Mn2AuZn (space group #123) by RPBE (remark: not the ground state) => density of states within about 0.2 eV of the Fermi level 0.574 states/eV per atom, mean Fermi velocity 4.649 10⁵ m/s, spin polarisation near the Fermi level -41.61 %, largest spin moment on one atom 3.705 μB
tetragonal Zn3P2, -3% uniaxial strain along [110], other dimensions held by PBE (remark: doubtful: the gap is so narrow that the bands may be inverted) => hole mass (harmonic mean over directions) 0.192 m_e
WP (space group #187) by PET-OMat-S (machine-learned potential) => shear modulus (Hill average) 144.9 GPa, Young's modulus (Hill average) 359.6 GPa, elastic constant C11 360.9 GPa, elastic constant C12 122.5 GPa, elastic constant C13 156.2 GPa, elastic constant C33 540.2 GPa
Ga2InAsSb2 (space group #119), +4.5% shear strain between [001] and [110] by MACE-MPA-0 (machine-learned potential) => energy relative to the unstrained cell -1.660 meV/atom, shear stress 0.056 GPa
MnO (space group #166), +2% uniaxial strain along [11-20] by rigid-ion Morse (force field) (remark: doubtful) => energy relative to the unstrained cell 2.501 meV/atom, uniaxial stress, positive in tension 3.618 GPa
spinel Ge3N4 by PBE (remark: doubtful: the result may have an error that comes from the set-up or the analysis) => mean electron effective mass 0.32 m_e
Co2Ag (space group #123) by PBEsol => formation energy 1.2 eV/atom
LaZn2InAs (space group #129) by PBE => volume 22 Å³/atom
Sc2InAlN4 (space group #12) by PBE (remark: doubtful) => mean electron effective mass 0.64 m_e
LaYO3 (space group #12), -3% biaxial strain in the (001) plane by AM05 => theoretical smallest direct gap 4.080 eV
BN (space group P-6m2), -0.8% biaxial strain in the (0001) plane by LDA => energy relative to the unstrained cell 3.963 meV/atom, mean in-plane stress, positive in tension -9.275 GPa
Ni3Cu3Sn2 (space group #25), -1.2% biaxial strain in the (001) plane by LDA => density of states within about 0.2 eV of the Fermi level 0.492 states/eV per atom, energy relative to the unstrained cell 2.526 meV/atom, mean in-plane stress, positive in tension -2.693 GPa
hexagonal NiTe, -0.5% biaxial strain in the (0001) plane by PBEsol => volume 18 Å³/atom; vs experiment: unstrained NiTe (P63/mmc): volume 18.15 Å³/atom (diffraction)
In2Fe2CSe (space group #99) by PET-OMat-S (machine-learned potential) => bulk modulus 52 GPa
NbW2MoSi8 (space group #65), +1.5% biaxial strain in the (100) plane by PBE (remark: doubtful: the average over energy may be far from the value at the Fermi level itself, and can even change the other way) => density of states within about 0.4 eV of the Fermi level 0.240 states/eV per atom
CsLiWO4 (space group F-43m) by SevenNet-l3i5 (machine-learned potential) => bulk modulus 31 GPa